{"compound": "TiNbVN3", "space_group": "Imm2, no. 44", "system": "(100) plane strained biaxially by +3%", "method": "MACE-MPA-0 (machine-learned potential)", "mean atomic volume [Å^3/atom]": 10.0}
{"compound": "NbGe2", "space_group": "I4/mmm", "method": "MS2", "mean atomic volume [Å^3/atom]": 15.9}
{"compound": "AgScO2", "space_group": "R-3m, no. 166", "method": "PET-OMat-S (machine-learned potential)", "mean atomic volume [Å^3/atom]": 12.9}
{"compound": "Ba2BiNbO6", "space_group": "Fm-3m", "method": "PBE", "mean atomic volume [Å^3/atom]": 16.3}
{"compound": "TaWMo2Se8", "space_group": "Pmm2", "system": "+1.2% biaxial strain in the (010) plane", "method": "GFN1-xTB (tight binding)", "mean atomic volume [Å^3/atom]": 19.5}
{"compound": "Ca2SrTi3O9", "space_group": "Amm2, no. 38", "system": "-3% uniaxial deformation along [100]", "method": "PET-MAD-S 1.6 (machine-learned potential)", "mean atomic volume [Å^3/atom]": 11.6}
{"compound": "Ni5Cu3Al4", "space_group": "P3m1, no. 156", "system": "at a pressure of 10 GPa", "method": "PBEsol", "mean atomic volume [Å^3/atom]": 11.0}
{"compound": "vacancy-ordered double perovskite Cs2PbCl6", "space_group": "Fm-3m, no. 225", "expt.": "volume 31.39 Å³/atom (diffraction)", "method": "PBE", "mean atomic volume [Å^3/atom]": 35.1}
{"compound": "PtNiAgCu5", "space_group": "Pmm2, no. 25", "system": "-0.75% uniaxial deformation along [001]", "method": "PBEsol", "mean atomic volume [Å^3/atom]": 12.4}
{"compound": "Ti4Ni4GeSi3", "space_group": "Pm, no. 6", "system": "at a pressure of 8 GPa", "method": "MACE-MPA-0 (machine-learned potential)", "mean atomic volume [Å^3/atom]": 12.9}
{"compound": "cinnabar-type HgSe", "space_group": "P3_221, no. 154", "system": "(0001) plane strained biaxially by +1%", "expt.": "unstrained HgSe (F-43m): volume 27.98 Å³/atom (diffraction)", "method": "SevenNet-l3i5+D3(BJ) (machine-learned potential)", "mean atomic volume [Å^3/atom]": 26.4}
{"compound": "Sb4S3Te3", "space_group": "C2/m", "system": "+2% biaxial strain in the (001) plane", "method": "PET-OMat-S+D3(BJ) (machine-learned potential)", "mean atomic volume [Å^3/atom]": 29.0}
{"compound": "InAlPSb", "space_group": "P3m1, no. 156", "method": "r²SCAN", "mean atomic volume [Å^3/atom]": 27.3}
{"compound": "MgZn3O4", "space_group": "R3m, no. 160", "system": "(10-10) plane strained biaxially by -1%", "method": "rigid-ion Morse (force field)", "mean atomic volume [Å^3/atom]": 11.7}
{"compound": "CdCo2O3", "space_group": "C2/m", "system": "+2% biaxial strain in the (001) plane", "method": "PET-OMat-S (machine-learned potential)", "remark": "doubtful", "mean atomic volume [Å^3/atom]": 11.3}
{"compound": "InGa3As4", "space_group": "R3m, no. 160", "method": "PBE", "mean atomic volume [Å^3/atom]": 25.2}
{"compound": "BaSrHf2O6", "space_group": "Amm2, no. 38", "method": "PBEsol", "mean atomic volume [Å^3/atom]": 13.9}
{"compound": "WMo", "space_group": "Cmme, no. 67", "system": "(001) plane strained biaxially by +1.5%", "method": "PBE", "mean atomic volume [Å^3/atom]": 16.3}
{"compound": "Na3YF6", "space_group": "Fm-3m, no. 225", "method": "SevenNet-0 (machine-learned potential)", "mean atomic volume [Å^3/atom]": 16.8}
{"compound": "Ba3Lu2S6", "space_group": "I4/mmm, no. 139", "method": "PET-OMAD-S (machine-learned potential)", "mean atomic volume [Å^3/atom]": 28.2}
{"compound": "open-framework Si (Si24)", "system": "(001) plane strained biaxially by -0.75%", "expt.": "unstrained Si (Fd-3m): volume 20.02 Å³/atom (300 K, diffraction)", "method": "PET-OMat-S (machine-learned potential)", "mean atomic volume [Å^3/atom]": 21.8}
{"compound": "InGaAl2O6", "space_group": "Cm, no. 8", "system": "(001) plane strained biaxially by +1%", "method": "PBE", "mean atomic volume [Å^3/atom]": 11.3}
{"compound": "ZnSnPAs", "space_group": "Pmm2, no. 25", "method": "r²SCAN", "mean atomic volume [Å^3/atom]": 23.9}
{"compound": "YSc2InN4", "space_group": "I4/mmm, no. 139", "system": "-0.8% uniaxial deformation along [110]", "method": "PBE", "mean atomic volume [Å^3/atom]": 12.7}
{"compound": "Mn2CoNiSb2", "space_group": "R3m, no. 160", "method": "MACE-MPA-0 (machine-learned potential)", "mean atomic volume [Å^3/atom]": 17.0}
{"compound": "LiFeS2", "space_group": "C2/m, no. 12", "method": "PET-OMat-S (machine-learned potential)", "mean atomic volume [Å^3/atom]": 14.2}
{"compound": "ZrTiS2Se2", "space_group": "P3m1", "system": "-2% biaxial strain in the (0001) plane", "method": "PBE+D3(BJ)", "mean atomic volume [Å^3/atom]": 20.5}
{"compound": "4H-ZnSe", "space_group": "P63mc", "system": "+3.6% biaxial strain in the (0001) plane", "expt.": "unstrained ZnSe (F-43m): volume 22.76 Å³/atom (diffraction)", "method": "SevenNet-0 (machine-learned potential)", "mean atomic volume [Å^3/atom]": 24.8}
{"compound": "HfTaAlC", "space_group": "P-3m1, no. 164", "method": "PBEsol", "mean atomic volume [Å^3/atom]": 15.2}
{"compound": "hcp Cu", "expt.": "Cu (Fm-3m): volume 11.81 Å³/atom (diffraction)", "method": "EAM (force field)", "mean atomic volume [Å^3/atom]": 11.8}
{"compound": "TiFeO3", "space_group": "R3c, no. 161", "expt.": "TiFeO3 (R-3): volume 10.53 Å³/atom (diffraction)", "method": "PET-OMat-S (machine-learned potential)", "mean atomic volume [Å^3/atom]": 10.9}
{"compound": "FeCo2Ni4Ag", "space_group": "Pmm2, no. 25", "method": "MACE-MPA-0 (machine-learned potential)", "mean atomic volume [Å^3/atom]": 12.0}